In2Ga3AlSb6 in Pmm2 / r2SCAN / cell volume per atom: 31.0 Å^3/atom
Lu2PdZnO6 in R-3 / HSE06 / enthalpy of formation: -2.16 eV per atom
SrZn5 in P6/mmm / r2SCAN+SOC / cell volume per atom: 18.2 Å^3/atom; vs lab value: SrZn5 (Pnma): volume = 19.59 Å³/atom (diffraction)
InAl4PAs4 in R3m, +0.75% uniaxial deformation along [0001] / GFN1-xTB (tight binding) / cell volume per atom: 22.6 Å^3/atom
Ag2Al2SeS3 in C2 / LDA / hole effective mass (harmonic mean over directions): 0.522 m0 / ΔH_mix relative to AgAlSe2 (I-42d) and AgAlS2 (I-42d): 3.417 meV per atom
D019 Mn3Ge / HISS (remark: doubtful) / lowest optical phonon frequency at Γ (imaginary shown as negative): 84.14 1/cm
InGaS2 in Pmn2_1 / LDA (remark: doubtful: it includes the strain energy of another functional's geometry) / enthalpy of formation: -0.66 eV per atom
hafnium dioxide (HfO2) in Pbca / r2SCAN / density ρ: 8.928 g/cm³ / average nearest-neighbour interatomic distance: 2.046 Å / cell length a: 5.526 Å / unit-cell parameter b: 9.857 Å / lattice parameter c: 5.750 Å / ⟨d_NN⟩ (Hf site, 6-fold coordination): 2.088 Å; vs lab value: a = 5.06, b = 10.017, c = 5.228 Å (diffraction, on the paper's own axes); HfO2 (phase not stated): density = 10.2 g/cm³
Mg2AgAu4 in I4/mmm / PBEsol / lowest optical phonon frequency at Γ (imaginary shown as negative): 47.82 1/cm / phonon-limited in-plane resistivity ρ_ab at room temperature: 6.195 μΩ-cm / phonon contribution to the c-axis resistivity at room temperature: 8.401 μΩ-cm / total EPC strength λ: 0.234 / mean free path l_e of conduction electrons at room temperature: 21.96 nm
Be2Mg2SeTe3 in P-4m2 / HSE06 / theoretical energy band gap: 2.77 eV
Ir2AgAuSn8 in I4/mmm / PBEsol / cell volume per atom: 22.9 Å^3/atom
SrCaAg2Au2Si4 in C222 / mBEEF / theoretical energy band gap: 0.00 eV
In4GaN5 in Imm2 / LDA / cell volume per atom: 14.4 Å^3/atom
BiAsSe in C2/m, at p = 1 GPa / r2SCAN+D3(BJ) / theoretical energy band gap: 0.00 eV
Sc4AsS4 in I4/m / SevenNet-0 (machine-learned potential) / isotropic shear modulus μ (Hill approximation): 34.92 GPa / polycrystalline Young's modulus (Hill): 90.46 GPa / single-crystal elastic constant C11: 128.3 GPa / single-crystal elastic constant C12: 39.87 GPa / single-crystal elastic constant C13: 45.24 GPa / single-crystal elastic constant C33: 147.7 GPa
Sc3Zn2Ga in P-3m1, ε_biax = -0.8% in the (0001) plane / HSE06 / lowest optical phonon frequency at Γ (imaginary shown as negative): 106.8 1/cm
ScNaF4 in P4/mmm / SevenNet-0 (machine-learned potential) / enthalpy of formation: -3.50 eV per atom
molybdenum monophosphide (MoP) in P-6m2, +2.4% shear deformation between [11-20] and [0001] / PET-OMAD-S (machine-learned potential) / lowest optical phonon frequency at Γ (imaginary shown as negative): 378.8 1/cm
Al4SnSiSe2 in I-4 / PBEsol / bulk modulus B_0: 56 GPa
TaNb2Rh3 in P4/mmm / r2SCAN / N(E) within ~0.2 eV of E_F: 0.767 states/eV per atom / Drude plasma energy ħω_p averaged over directions: 7.180 eV / Drude plasma frequency for light polarized in the basal plane: 7.290 eV / c-axis unscreened plasma energy: 6.954 eV / direction-averaged ρλ: 6.364 10⁻¹⁶ Ω m² / ρλ perpendicular to the c-axis: 6.060 10⁻¹⁶ Ω m²
MgIrRhAl in F-43m / r2SCAN / resistivity ρ at 300 K: 2.4 μΩ-cm
Pd8Ag in I4/mmm / HSE12s / theoretical energy band gap: 0.00 eV
Mg2PAt in I-42d / PET-MAD-S 1.6+D3(BJ) (machine-learned potential) / bulk modulus B_0: 30 GPa
Al4TiO8 in C2/m / rev-vdW-DF2 / theoretical energy band gap: 2.45 eV
SiGeO4 in Cc, +1.6% biaxial strain in the (001) plane / rigid-ion Morse (force field) (remark: doubtful) / cell volume per atom: 19.2 Å^3/atom
Nowotny–Juza lithium zinc arsenide, at p = 4.5 GPa / B1WC / theoretical minimum direct energy gap: 1.905 eV; vs lab value: LiZnAs (F-43m) at ambient pressure: band gap = 1.5 eV (direct)
BiNbO4 in C2/c / r2SCAN / cell length a: 7.175 Å / unit-cell parameter b: 11.26 Å / lattice parameter c: 5.111 Å / density ρ: 7.688 g/cm³ / average nearest-neighbour interatomic distance: 1.974 Å / β (conventional cell): 130.1 deg; vs lab value: BiNbO4 (phase not stated): density = 7.297 g/cm³ (from XRD lattice parameters)
LiY2AuO2Te2 in P-4m2 / PBEsol / m_e*: 0.79 m0
Al2Te2BrI in Cm / r2SCAN+D3(BJ) / theoretical minimum direct energy gap: 2.221 eV
PbGe2Br6 in C2/m / HSE06 / theoretical energy band gap: 2.99 eV
alpha-Bi2SeO5, +0.8% uniaxial deformation along [001] / MACE-MPA-0+D3(BJ) (machine-learned potential) / lowest optical phonon frequency at Γ (imaginary shown as negative): -39.17 1/cm
MgGaPO in Pca2_1 / PBEsol / bulk modulus B_0: 90 GPa